Simulation summary

[DFT-r2SCAN] L12 Mg₃In (remark: not checked against measurements): EPC constant λ = 0.372, transport electron-phonon coupling constant λtr = 0.331, logarithmic average phonon frequency ω_log = 13.5 meV
[r²SCAN + SOC] L12 PtCu₃ (remark: not checked against measurements): EPC constant λ = 0.192, transport electron-phonon coupling constant λtr = 0.204, logarithmic average phonon frequency ω_log = 14.0 meV
[DFT-PBEsol] Li₂IrIn (F-43m, #216) (remark: not checked against measurements): EPC constant λ = 0.255, transport electron-phonon coupling constant λtr = 0.249, logarithmic average phonon frequency ω_log = 11.4 meV
[DFT-PBEsol] hcp calcium metal (P6₃/mmc, #194) (remark: not checked against measurements): EPC constant λ = 0.0779, a-axis transport EPC constant = 0.0641, λtr along the c axis = 0.0950, logarithmic average phonon frequency ω_log = 12.1 meV
[DFT-PBEsol] Cu₂As (P4/nmm, #129) (remark: not checked against measurements): EPC constant λ = 0.427, a-axis transport EPC constant = 0.471, λtr along the c axis = 0.413, logarithmic average phonon frequency ω_log = 10.9 meV
[DFT-r2SCAN] D019 Al3Y (P63/mmc) (remark: not checked against measurements): EPC constant λ = 0.271, a-axis transport EPC constant = 0.268, λtr along the c axis = 0.284, logarithmic average phonon frequency ω_log = 23.0 meV
[DFT-r2SCAN] ε-NiIn (P6/mmm, #191) (remark: not checked against measurements): EPC constant λ = 0.182, a-axis transport EPC constant = 0.201, λtr along the c axis = 0.192, logarithmic average phonon frequency ω_log = 15.3 meV
[DFT-r2SCAN] CaCu₂Si₂ (I4/mmm, #139) (remark: not checked against measurements): EPC constant λ = 0.270, a-axis transport EPC constant = 0.277, λtr along the c axis = 0.282, logarithmic average phonon frequency ω_log = 22.6 meV
[DFT-r2SCAN] Rh₂Si (Pnma, #62) (remark: not checked against measurements): EPC constant λ = 0.502, a-axis transport EPC constant = 0.511, λtr along the b axis = 0.500, λtr along the c axis = 0.502, logarithmic average phonon frequency ω_log = 17.2 meV
[RPBE] tetragonal yttrium dicarbide (remark: not checked against measurements): EPC constant λ = 0.616, a-axis transport EPC constant = 0.801, λtr along the c axis = 0.670, logarithmic average phonon frequency ω_log = 21.9 meV
[RPBE] LiIrGa2 (Fm-3m) (remark: not checked against measurements): EPC constant λ = 0.884, transport electron-phonon coupling constant λtr = 0.883, logarithmic average phonon frequency ω_log = 8.56 meV; vs lab value: electron–phonon coupling constant 0.57 (polycrystal, by McMillan's formula, inverted McMillan formula from Tc and the Debye temperature)
[DFT-r2SCAN] calcium nickel nitride (CaNiN) (P4₂/mmc, #131) (remark: not checked against measurements): EPC constant λ = 0.0693, a-axis transport EPC constant = 0.0720, λtr along the c axis = 0.0882, logarithmic average phonon frequency ω_log = 31.8 meV
[RPBE] pentatitanium trisilicide (Ti₅Si₃) (P6₃/mcm, #193) (remark: not checked against measurements): EPC constant λ = 0.237, a-axis transport EPC constant = 0.258, λtr along the c axis = 0.249, logarithmic average phonon frequency ω_log = 23.1 meV
[DFT-PBEsol] SrCu2Si2 (I4/mmm) (remark: not checked against measurements): EPC constant λ = 0.279, a-axis transport EPC constant = 0.297, λtr along the c axis = 0.285, logarithmic average phonon frequency ω_log = 20.1 meV
[DFT-PBEsol] Ru₂B₃ (P6₃/mmc, #194) (remark: not checked against measurements): EPC constant λ = 0.127, a-axis transport EPC constant = 0.120, λtr along the c axis = 0.163, logarithmic average phonon frequency ω_log = 35.9 meV
[DFT-r2SCAN] L10 NiZn (remark: not checked against measurements): EPC constant λ = 0.126, a-axis transport EPC constant = 0.137, λtr along the c axis = 0.157, logarithmic average phonon frequency ω_log = 16.5 meV
[RPBE] D8m pentatungsten trisilicide (remark: not checked against measurements): EPC constant λ = 0.613, a-axis transport EPC constant = 0.588, λtr along the c axis = 0.628, logarithmic average phonon frequency ω_log = 15.3 meV
[RPBE] CsCl-type rhodium aluminide (remark: not checked against measurements): EPC constant λ = 0.125, transport electron-phonon coupling constant λtr = 0.111, logarithmic average phonon frequency ω_log = 19.5 meV
[RPBE] face-centered cubic aluminium (remark: not checked against measurements): EPC constant λ = 0.443, transport electron-phonon coupling constant λtr = 0.362, logarithmic average phonon frequency ω_log = 23.8 meV; vs lab value: electron–phonon coupling constant 0.38 (by McMillan's formula, inverted McMillan formula from Tc and the Debye temperature)
[DFT-PBEsol] YRh₂Si₂ (I4/mmm, #139) (remark: not checked against measurements): EPC constant λ = 0.295, a-axis transport EPC constant = 0.313, λtr along the c axis = 0.296, logarithmic average phonon frequency ω_log = 23.2 meV
[DFT-r2SCAN] YAu2Si2 (I4/mmm) (remark: not checked against measurements): EPC constant λ = 0.401, a-axis transport EPC constant = 0.430, λtr along the c axis = 0.388, logarithmic average phonon frequency ω_log = 12.6 meV
[RPBE] CaCu₅ (P6/mmm, #191) (remark: not checked against measurements): EPC constant λ = 0.208, a-axis transport EPC constant = 0.194, λtr along the c axis = 0.204, logarithmic average phonon frequency ω_log = 14.0 meV
[RPBE] Li₂PdIn (F-43m, #216) (remark: not checked against measurements): EPC constant λ = 0.401, transport electron-phonon coupling constant λtr = 0.404, logarithmic average phonon frequency ω_log = 10.3 meV
[RPBE] rock-salt titanium(IV) carbide (Fm-3m, #225) (remark: not checked against measurements): EPC constant λ = 0.210, transport electron-phonon coupling constant λtr = 0.227, logarithmic average phonon frequency ω_log = 46.9 meV
[DFT-r2SCAN] L12 TiIr₃ (remark: not checked against measurements): EPC constant λ = 0.436, transport electron-phonon coupling constant λtr = 0.467, logarithmic average phonon frequency ω_log = 17.0 meV
[r²SCAN + SOC] A15 Mo3Ge (Pm-3n) (remark: not checked against measurements): EPC constant λ = 0.486, transport electron-phonon coupling constant λtr = 0.469, logarithmic average phonon frequency ω_log = 22.6 meV; vs lab value: electron–phonon coupling constant 0.46 (A15, by McMillan's formula, disordered sample, residual resistivity about 45 uohm cm, mu*=0.1)
[DFT-r2SCAN] L11 PtCu (R-3m) (remark: not checked against measurements): EPC constant λ = 0.163, a-axis transport EPC constant = 0.177, λtr along the c axis = 0.111, logarithmic average phonon frequency ω_log = 15.1 meV
[DFT-PBEsol] PdIn (Pm-3m) (remark: not checked against measurements): EPC constant λ = 0.547, transport electron-phonon coupling constant λtr = 0.679, logarithmic average phonon frequency ω_log = 8.28 meV
[r²SCAN + SOC] Li₂AgSn (F-43m, #216) (remark: not checked against measurements): EPC constant λ = 0.362, transport electron-phonon coupling constant λtr = 0.353, logarithmic average phonon frequency ω_log = 13.2 meV
[r²SCAN + SOC] D022 niobium trialuminide, Al3Ti-type structure (remark: not checked against measurements): EPC constant λ = 0.0812, a-axis transport EPC constant = 0.0740, λtr along the c axis = 0.0928, logarithmic average phonon frequency ω_log = 32.0 meV
[RPBE] LuOs₂Si₂ (I4/mmm, #139) (remark: not checked against measurements): EPC constant λ = 0.366, a-axis transport EPC constant = 0.375, λtr along the c axis = 0.407, logarithmic average phonon frequency ω_log = 14.9 meV
[r²SCAN + SOC] Li₂PtGa (F-43m, #216) (remark: not checked against measurements): EPC constant λ = 0.425, transport electron-phonon coupling constant λtr = 0.434, logarithmic average phonon frequency ω_log = 13.3 meV